First-principles data

[PBE] Pt6GeSi2 [P-62m], +2% biaxial strain in the (0001) plane: average volume per atom = 15.4 Å³/atom
[MACE-MPA-0 (machine-learned potential)] orthorhombic indium niobate [Cmmm]: average volume per atom = 13.0 Å³/atom [expt.: InNbO4 (P2/c): volume = 11.96 Å³/atom (diffraction)]
[PBEsol] CuAlSSe [Cc]: E_f = -0.72 eV per atom
[HSE06@PBE] orthorhombic Br1 S1 [Aea2]: calculated E_gap = 2.89 eV
[PBE0] GeSi5 [I-4m2]: calculated minimum direct band gap = 1.843 eV
[PBE+D3(BJ)] monoclinic zirconium triselenide [P2_1/m], +2% [010] uniaxial strain, lateral dimensions fixed: ΔE vs. the undeformed cell = 3.048 meV/atom, uniaxial tensile stress (negative in compression) = 2.361 GPa
[rVV10] WTaS4 [P-3m1]: lattice parameter a = 3.289 Å, lattice parameter c = 24.77 Å, density ρ = 7.057 g/cm3, average nearest-neighbor distance = 2.469 Å
[PBEsol] trigonal Al1 In1 N3 Sc1 [P3m1], +1% (0001) biaxial strain: ΔE vs. the undeformed cell = 3.070 meV/atom, average of the two in-plane principal stresses (tension taken as positive) = 4.746 GPa